DFT results

Formula & Symmetry & Case & Method & Remark & Computed Eg (direct) [eV] & measured \\
\hline
MgZnO2 & P3m1 & - & HSE06@PBE & - & 3.468 & MgZnO2 (alloy, P63mc): band gap = 4.5 eV (film) \\
potassium bismuth sulfide KBiS2 & No. 166 & - & GLLB-SC & - & 3.157 & KBiS2 (alloy, Fm-3m): band gap = 1.23 eV (diffuse reflectance) \\
cadmium chloride CdCl2 & No. 115 & 2D sheet, layer count 1 & PBE0@PBE & - & 5.879 & bulk CdCl2 (R-3m): band gap = 6.4 eV (single crystal, near-normal-incidence reflectance) \\
Ga3Al2AsSb4 & No. 44 & - & DFT-r2SCAN & - & 0.667 & - \\
WSTe & No. 160 & 2D sheet, layer count 1 & PBE+D3(BJ) & - & 1.684 & - \\
Zn2CdHg3Te6 & Cm & (010) surface, 13.4 Å film & DFT (LDA) & - & 1.189 & - \\
3R-MoSe2 & - & 2D sheet, 5-layer & DFT (LDA) & - & 1.260 & bulk MoSe2 (P63/mmc): smallest direct gap = 1.54 eV (spectroscopic ellipsometry) \\
rocksalt NaBr & No. 225 & (110) face, 12.5 Å thick film & HSE06@PBE & - & 4.804 & bulk NaBr (rock-salt, Fm-3m): band gap = 7.5 eV (approximate) \\
titanium aluminum nitride TiAlN2 & No. 156 & (11-20) face, 6.3 Å thick film & DFT (LDA) & - & 0.401 & - \\
galena (PbS) & - & (001) face, 9.0 Å thick film & AM05 & - & 0.913 & bulk PbS (rocksalt, Fm-3m): smallest direct gap = 0.41 eV (300 K) \\
K2S & Fm-3m & (111) surface, 12.9 Å film & DFT (LDA) & - & 2.533 & - \\
tetragonal BiOI & No. 129 & 2D sheet, 2-layer & PBE+D3 & - & 1.999 & bulk BiOI (P4/nmm): smallest direct gap = 1.94 eV (298 K, optical absorption) \\
monoclinic Ga2Se3 & - & (010) face, 5.8 Å thick film & PBE0@PBE & - & 3.300 & bulk Ga2Se3 (Cc): band gap = 2.28 eV (optical absorption edge) \\
W2S3Te & No. 31 & 2D sheet, 2-layer & DFT (LDA) & - & 0.819 & - \\
alpha-quartz GeO2 & - & (0001) face, 7.7 Å thick film & DFT-PBE & - & 2.694 & bulk GeO2 (hexagonal, quartz type, P3121): band gap = 6.6 eV \\
NaSi2N3 & Cmc21 & (110) surface, 4.8 Å film & HSE06@PBE & - & 4.242 & - \\
B2NP & P3m1 & (11-20) surface, 7.2 Å film & revPBE & - & 1.228 & - \\
BP & No. 194 & 2D sheet, 3-layer & DFT (LDA) & doubtful: the gap is so narrow that the bands may be crossed or inverted & 0.031 & BP (F-43m): smallest direct gap = 4.25 eV (film, photo- and electroreflectance) \\
indium gallium aluminum arsenide InGaAlAs3 & No. 44 & (100) face, 8.2 Å thick film & PBEsol+D3 & - & 1.122 & - \\
InGaSeTe & No. 5 & (100) face, 8.4 Å thick film & HSE06@PBE & - & 1.608 & - \\
SnBiSbTe4 & No. 160 & - & DFT (LDA) & - & 0.190 & - \\
C & Fd-3m & (111) surface, 10.3 Å film, hydrogen-capped & PBEsol+D3 & doubtful & 4.364 & bulk C (diamond, Fd-3m): smallest direct gap = 7.3 eV (Γ25'v to Γ15c) \\
monoclinic HfO2 & - & (010) face, 7.8 Å thick film & HSE06@PBE & - & 3.360 & bulk HfO2 (monoclinic, P21/c): smallest direct gap = 5.61 eV (powder, 300 K, diffuse reflectance) \\
Pb4SnSe3Te2 & R3m & - & HSEsol & - & 0.784 & - \\
MgSiO3 & No. 12 & (100) face, 18.9 Å thick film & HSE06@PBE & - & 6.427 & bulk MgSiO3 (enstatite, Pbca): band gap = 8.8 eV (300 K, normal-incidence specular reflectance) \\
CdZnSSe & No. 156 & (11-20) face, 4.0 Å thick film & DFT (LDA) & - & 2.804 & Cd0.5Zn0.5S0.5Se0.5 (wurtzite, P63mc): band gap = 2.43 eV (film, 300 K, optical transmission) \\
Ta2O5 & Cmmm & (010) surface, 19.5 Å film & r2SCAN+D3(BJ)-ATM & - & 2.457 & bulk Ta2O5 (Amm2): band gap = 4.0 eV (powder, diffuse reflectance) \\
lanthanum niobium oxide LaNbO4 & No. 88 & (001) face, 8.8 Å thick film & TPSS & - & 4.057 & bulk LaNbO4 (monoclinic fergusonite, C2/c): band gap = 4.35 eV (powder, UV-vis diffuse reflectance) \\
HInO2 & No. 31 & (100) face, 16.7 Å thick film & DFT-PBE & - & 1.572 & HInO2 (Pmn21): optical gap = 3.7 eV (at an unstated temperature, by diffuse reflectance, on a powder) \\
In4Ga2TeSe5 & No. 8 & 2D sheet, layer count 1 & PBE+D3(BJ) & - & 1.143 & - \\
Cs2BrCl & R-3m & (11-20) surface, 7.5 Å film & HSE06@PBE & - & 4.862 & - \\
aluminum gallium nitride Al5GaN6 & No. 157 & (10-10) face, 9.4 Å thick film & HSE06@PBE & - & 4.111 & - \\